GePbCSn in Pmm2 by r2SCAN (remark: doubtful: it includes the strain energy of another functional's geometry) => E_form 0.79 eV per atom
CsCl-type CsBr, ε_biax = -2.4% in the (110) plane by PBEsol => softest optical mode frequency at q = 0 (negative if unstable) 66.38 cm^-1, average ε_∞ 3.254 [measured: unstrained CsBr (Pm-3m): electronic permittivity = 2.78]
Pb2GaSbO6 in P4/mmm, +0.75% uniaxial strain along [110] by HSE06@PBE => theoretical electronic band gap 1.84 eV
alpha-Ti2O3, ε_biax = +0.5% in the (10-10) plane by PBEsol => average volume per atom 10.2 Å^3/atom [measured: unstrained Ti2O3 (R-3c): volume = 10.53 Å³/atom (diffraction)]